With r2SCANh, we obtain for Ba2 O6 Sb1 Ta1 [R3] a calculated band gap of 3.47 eV. Calculations on Ti3Co3BP2 [P-62m] with r²SCAN yield a density of 6.28 g/cm³, an energy above competing phases of 56 meV/atom, a cohesive energy of 5.51 eV/atom and a states at Fermi level of 0.41 per eV per atom. Calculations on Al2 Np1 [Fd$\bar{3}$m] with r²SCAN yield a net magnetic moment of 0.00 μB per atom. Experiment gives Al2 Np1 (Fd-3m) a saturation moment per atom of 0.4033 μB (bulk magnetization). Calculations on Al1 Ga1 Mn1 O4 [Imma] with r2SCAN+U yield a largest atomic moment of 4.14 μB, a magnetisation of 0.00 T and a lead of parallel spins over the best other order of -49 meV per magnetic atom. With r²SCAN, we obtain for Mn1 Pd1 Si1 Sr2 [Cmcm] a net magnetic moment of 0.00 μB per atom. Calculations on Co1 Fe2 N4 Si1 [Pmn2$_1$] with r²SCAN yield a density of 4.95 g/cm³, an energy above competing phases of 76 meV/atom and a cohesive energy of 5.13 eV/atom. Calculations on H1 Na1 O1 [I4$_1$md] with r2SCAN+D3 yield a volume of 9.2 Å³ per atom. As measured, H1 Na1 O1 (P21/m) has a volume of 10.98 Å³/atom (diffraction). Calculations on AgBaF4 [I4/mcm] with r²SCAN yield a net magnetic moment of 0.00 μB per atom. With DD-r2SCANH, we obtain for Mg1 O6 P2 [I$\bar{4}$2m] a calculated band gap of 11.23 eV. Calculations on Ge1 O4 Rh1 [I4$_1$md] with r²SCAN yield a formation energy of -1.36 eV per atom. Calculations on LiAuI4 [P21/c] with optB86b-vdW yield a volume of 34.6 Å³ per atom. Experiment gives it a volume of 33.09 Å³/atom (diffraction). With HSEsol, we obtain for MgAl2Te4 [R-3m] a net magnetic moment of 0.00 μB per atom. With GGA-PBE, we obtain for L21 Ru$_2$FeSi a net magnetic moment of 0.97 μB per atom. Calculations on Cu1 S2 Sc1 [P3m1] with HSE06 with spin-orbit coupling yield a calculated band gap of 1.88 eV. Experiment gives Cu1 S2 Sc1 (P3m1) a band gap of 2.05 eV (powder, diffuse reflection spectroscopy). Calculations on Be1 Mn1 Si1 [Imm2] with r²SCAN yield a formation energy of -0.14 eV per atom. With r²SCAN, we obtain for B1 H1 Mg2 Ni6 [P4/mmm] a formation energy of -0.23 eV per atom.